DFT results

| Crystal | Symmetry | System | Theory | Volume per atom [Å^3/atom] | expt. |
|---|---|---|---|---|---|
| Bi6Se2Te7 | C2/m, no. 12 | - | PET-OMat-S+D3(BJ) (machine-learned potential) | 33 | - |
| Pb4Sn3Te7 | C2/m, no. 12 | +1% [100] uniaxial strain | DFT (PBE) | 35 | - |
| AgInO | P-42m, no. 111 | - | DFT (PBE) | 21 | - |
| Al2As3Ga3Sb2 | I-4m2, no. 119 | at 6 GPa | DFT (PBEsol) | 24 | - |
| cubic InN | - | -1% [111] uniaxial strain | PET-OMat-S (machine-learned potential) | 16 | unstrained InN (P63mc): volume = 15.39 Å³/atom (diffraction) |
| C7Mo2Si5 | R3m, no. 160 | at 8 GPa | GFN1-xTB (tight binding) | 12 | - |
| AlGaN2 | Cm, no. 8 | (001) in-plane biaxial strain of +2% | SevenNet-l3i5+D3(BJ) (machine-learned potential) | 11 | - |
| OPTa | P21/c, no. 14 | - | AM05 | 14 | - |
| GaN2Sc | Imma, no. 74 | - | DFT (PBEsol) | 10 | - |
| HfO6Pb2Sn | P4/mmm, no. 123 | at 10 GPa | DFT-LDA | 13 | - |
| AlIn5N6 | P31m, no. 157 | - | GFN1-xTB (tight binding) | 16 | - |
| H6SnZn | Imma, no. 74 | - | PET-OMat-S (machine-learned potential) | 15 | - |
| BiSbSeTe2 | R3m, no. 160 | - | DFT-LDA | 30 | - |
| AlSb | Pmmn | - | DFT (PBE) | 24 | AlSb (F-43m): volume = 28.86 Å³/atom (diffraction) |
| N2TiZr | P-6m2, no. 187 | - | DFT (PBE) | 11 | - |
| K2BiSbO6 | Fm-3m | at 9 GPa | MACE-MPA-0 (machine-learned potential) | 13 | - |